Task: estimate the PBEsol result for tetra-auricupride (AuCu) (at 9 GPa).
Answer: second-order elastic constant C13 208.4 GPa, second-order elastic constant C33 225.7 GPa, second-order elastic constant C44 95.43 GPa, VRH Poisson's ratio 0.401, longitudinal sound speed in the polycrystalline material 4.187 km s⁻¹ and S-wave velocity of the polycrystalline material 1.701 km s⁻¹

Task: estimate the PBEsol result for zincite (ZnO) (at 8 GPa).
Answer: second-order elastic constant C13 152.4 GPa, second-order elastic constant C33 241.1 GPa, second-order elastic constant C44 29.15 GPa, VRH Poisson's ratio 0.416, longitudinal sound speed in the polycrystalline material 6.114 km s⁻¹ and S-wave velocity of the polycrystalline material 2.316 km s⁻¹
As measured, ZnO (P63mc) at ambient pressure has a C44 of 42.47 GPa, a Poisson's ratio of 0.34, a longitudinal speed of sound of 6.4 km/s (300 K) and a transverse speed of sound of 2.84 km/s (293 K). As measured, ZnO (hexagonal, P63mc) at ambient pressure has a C13 of 101.3 GPa (single crystal, 293 K, ultrasonic) and a C33 of 221 GPa (single crystal, 293 K, ultrasonic).

Task: estimate the PBEsol result for w-BAs.
Answer: second-order elastic constant C13 28.46 GPa, second-order elastic constant C33 375.5 GPa, second-order elastic constant C44 107.0 GPa, VRH Poisson's ratio 0.149, Vickers hardness predicted by an empirical model 19.58 GPa and longitudinal sound speed in the polycrystalline material 7.760 km s⁻¹
Experiment gives BAs (cubic, F-43m) a Poisson's ratio of 0.22. Experiment gives BAs (sphalerite, F-43m) a Knoop hardness of 1900 kgf/mm².

Q: What does PBEsol give for wurtzite BeO (P63mc) (at 6 GPa)?
A: The second-order elastic constant C13 is 105.5 GPa, the second-order elastic constant C33 is 509.3 GPa, the second-order elastic constant C44 is 140.5 GPa, the VRH Poisson's ratio is 0.228, the longitudinal sound speed in the polycrystalline material is 12.07 km s⁻¹ and the S-wave velocity of the polycrystalline material is 7.163 km s⁻¹.
In the lab, BeO (P63mc) at ambient pressure shows a C44 of 147.7 GPa (single crystal, 300 K), a Poisson's ratio of 0.26 (ceramic), a longitudinal speed of sound of 11.5 km/s (ceramic, sample density 2.84 g/cm3, not fully dense) and a transverse speed of sound of 7.3 km/s. In the lab, BeO (bromellite, P63mc) at ambient pressure shows a C33 of 494 GPa (298 K). In the lab, BeO (wurtzite, P63mc) at ambient pressure shows a C13 of 88.48 GPa (single crystal, 298 K, adiabatic).

Task: estimate the PBEsol result for trigonal ScInGaN3 (P3m1).
Answer: second-order elastic constant C13 101.1 GPa, second-order elastic constant C33 397.4 GPa, second-order elastic constant C44 94.34 GPa, VRH Poisson's ratio 0.280, longitudinal sound speed in the polycrystalline material 7.109 km s⁻¹ and S-wave velocity of the polycrystalline material 3.928 km s⁻¹

Task: estimate the PBE result for tetragonal MoTaW2 (P4/mmm).
Answer: second-order elastic constant C13 170.3 GPa, second-order elastic constant C33 451.7 GPa, second-order elastic constant C44 107.7 GPa, VRH Poisson's ratio 0.305, longitudinal sound speed in the polycrystalline material 5.103 km s⁻¹ and S-wave velocity of the polycrystalline material 2.704 km s⁻¹

Q: What does PBEsol give for tetragonal GaAl2P2N (I-4m2)?
A: The second-order elastic constant C13 is 83.25 GPa, the second-order elastic constant C33 is 126.2 GPa, the second-order elastic constant C44 is 72.59 GPa, the VRH Poisson's ratio is 0.271, the Vickers hardness predicted by an empirical model is 8.834 GPa and the longitudinal sound speed in the polycrystalline material is 7.419 km s⁻¹.

Q: What does PBEsol give for rhombohedral Al4C3 (at 10 GPa)?
A: The second-order elastic constant C13 is 76.79 GPa, the second-order elastic constant C33 is 436.7 GPa, the second-order elastic constant C44 is 109.9 GPa, the VRH Poisson's ratio is 0.248, the longitudinal sound speed in the polycrystalline material is 10.82 km s⁻¹ and the S-wave velocity of the polycrystalline material is 6.260 km s⁻¹.

Task: estimate the PBEsol result for α-Ti (P63/mmc) (at 15 GPa).
Answer: second-order elastic constant C13 126.8 GPa, second-order elastic constant C33 265.9 GPa, second-order elastic constant C44 37.63 GPa, VRH Poisson's ratio 0.378, longitudinal sound speed in the polycrystalline material 6.553 km s⁻¹ and S-wave velocity of the polycrystalline material 2.902 km s⁻¹
Experimentally, Ti (P63/mmc) at ambient pressure has a C13 of 66 GPa (experimental value quoted from Landolt-Börnstein), a C33 of 180.7 GPa (single crystal), a C44 of 46.5 GPa (experimental value quoted from Landolt-Börnstein), a longitudinal speed of sound of 6.16 km/s and a transverse speed of sound of 3.125 km/s (polycrystal, 295 K). Experimentally, Ti (hcp, P63/mmc) at ambient pressure has a Poisson's ratio of 0.321.

Task: estimate the LDA result for TaHfC2 (P4/mmm) (on the lattice of TaNbC2).
Answer: second-order elastic constant C13 143.2 GPa, second-order elastic constant C33 871.7 GPa, second-order elastic constant C44 209.0 GPa, VRH Poisson's ratio 0.224, longitudinal sound speed in the polycrystalline material 7.019 km s⁻¹ and S-wave velocity of the polycrystalline material 4.184 km s⁻¹

Task: estimate the r2SCAN result for trigonal TaVN (P3m1).
Answer: second-order elastic constant C13 185.3 GPa, second-order elastic constant C33 450.8 GPa, second-order elastic constant C44 107.2 GPa, orientationally averaged unscreened plasma frequency 5.253 eV, ω_p (basal plane) 5.055 eV and c-axis unscreened plasma energy 5.628 eV

Task: estimate the PBEsol result for tetragonal GaAlP2 (P-4m2).
Answer: second-order elastic constant C13 63.83 GPa, second-order elastic constant C33 131.6 GPa, second-order elastic constant C44 62.85 GPa, VRH Poisson's ratio 0.261, Vickers hardness predicted by an empirical model 7.425 GPa and longitudinal sound speed in the polycrystalline material 6.838 km s⁻¹

Task: estimate the r2SCAN result for rhombohedral AlZrC2 (R-3m).
Answer: second-order elastic constant C13 123.7 GPa, second-order elastic constant C33 323.1 GPa, second-order elastic constant C44 47.77 GPa, orientationally averaged unscreened plasma frequency 5.652 eV, ω_p (basal plane) 5.850 eV and c-axis unscreened plasma energy 5.235 eV

Q: What does PBEsol give for body-centered tetragonal In?
A: The second-order elastic constant C13 is 43.22 GPa, the second-order elastic constant C33 is 50.01 GPa, the second-order elastic constant C44 is 13.23 GPa, the orientationally averaged unscreened plasma frequency is 10.74 eV, the ω_p (basal plane) is 10.87 eV and the c-axis unscreened plasma energy is 10.47 eV.
When it is measured, the C13 is 41.51 GPa (bct, single crystal, 300 K), the C33 is 44.4 GPa (single crystal, 293 K), the C44 is 6.51 GPa (tetragonal, single crystal) and the plasma energy is 10.9 eV (unrestricted Drude plus two-Lorentz fit).

Q: What does PBEsol give for tetragonal WCo2Al (P4/mmm)?
A: The second-order elastic constant C13 is 172.2 GPa, the second-order elastic constant C33 is 365.6 GPa, the second-order elastic constant C44 is 184.3 GPa, the orientationally averaged unscreened plasma frequency is 4.731 eV, the ω_p (basal plane) is 4.835 eV and the c-axis unscreened plasma energy is 4.516 eV.

Q: What does PBEsol give for tetragonal TaRu2Al (P4/mmm)?
A: The second-order elastic constant C13 is 152.6 GPa, the second-order elastic constant C33 is 446.9 GPa, the second-order elastic constant C44 is 117.4 GPa, the orientationally averaged unscreened plasma frequency is 3.582 eV, the ω_p (basal plane) is 4.066 eV and the c-axis unscreened plasma energy is 2.331 eV.

Task: estimate the PBEsol result for CdZnSSe (R3m).
Answer: second-order elastic constant C13 42.83 GPa, second-order elastic constant C33 109.6 GPa, second-order elastic constant C44 18.67 GPa, VRH Poisson's ratio 0.345, longitudinal sound speed in the polycrystalline material 4.258 km s⁻¹ and S-wave velocity of the polycrystalline material 2.071 km s⁻¹

Q: What does PBEsol give for tetragonal BeCuS2 (P-4m2)?
A: The second-order elastic constant C13 is 79.59 GPa, the second-order elastic constant C33 is 155.5 GPa, the second-order elastic constant C44 is 52.73 GPa, the VRH Poisson's ratio is 0.332, the longitudinal sound speed in the polycrystalline material is 6.210 km s⁻¹ and the S-wave velocity of the polycrystalline material is 3.117 km s⁻¹.

Q: What does PBEsol give for tetragonal InAl2PAs2 (I-4m2)?
A: The second-order elastic constant C13 is 54.75 GPa, the second-order elastic constant C33 is 99.45 GPa, the second-order elastic constant C44 is 45.99 GPa, the VRH Poisson's ratio is 0.284, the Vickers hardness predicted by an empirical model is 5.398 GPa and the longitudinal sound speed in the polycrystalline material is 5.382 km s⁻¹.

Q: What does r2SCAN give for tetragonal TiHfCP (P4/mmm)?
A: The second-order elastic constant C13 is 62.50 GPa, the second-order elastic constant C33 is 462.3 GPa, the second-order elastic constant C44 is 97.81 GPa, the VRH Poisson's ratio is 0.216, the longitudinal sound speed in the polycrystalline material is 6.608 km s⁻¹ and the S-wave velocity of the polycrystalline material is 3.978 km s⁻¹.

Q: What does PBEsol give for hexagonal LaHg2 (P6/mmm)?
A: The second-order elastic constant C13 is 44.46 GPa, the second-order elastic constant C33 is 56.71 GPa, the second-order elastic constant C44 is 24.57 GPa, the VRH Poisson's ratio is 0.299, the longitudinal sound speed in the polycrystalline material is 2.906 km s⁻¹ and the S-wave velocity of the polycrystalline material is 1.557 km s⁻¹.

Task: estimate the PBEsol result for trigonal IrRhCu2 (P3m1).
Answer: second-order elastic constant C13 139.6 GPa, second-order elastic constant C33 376.0 GPa, second-order elastic constant C44 77.24 GPa, orientationally averaged unscreened plasma frequency 5.829 eV, ω_p (basal plane) 6.067 eV and c-axis unscreened plasma energy 5.321 eV

Q: What does r²SCAN+D4 give for rhombohedral In2PAs (R-3m)?
A: The second-order elastic constant C13 is 61.86 GPa, the second-order elastic constant C33 is 117.2 GPa, the second-order elastic constant C44 is 45.52 GPa, the VRH Poisson's ratio is 0.306, the longitudinal sound speed in the polycrystalline material is 4.465 km s⁻¹ and the S-wave velocity of the polycrystalline material is 2.361 km s⁻¹.

Task: estimate the PBEsol result for hexagonal ZnTe (P63mc) (at 1.5 GPa).
Answer: second-order elastic constant C13 33.46 GPa, second-order elastic constant C33 108.2 GPa, second-order elastic constant C44 19.16 GPa, VRH Poisson's ratio 0.316, longitudinal sound speed in the polycrystalline material 3.875 km s⁻¹ and S-wave velocity of the polycrystalline material 2.008 km s⁻¹
In the lab, ZnTe (F-43m) at ambient pressure shows a Poisson's ratio of 0.3 (isotropic average of measured elastic constants) and a longitudinal speed of sound of 3.8 km/s (298 K).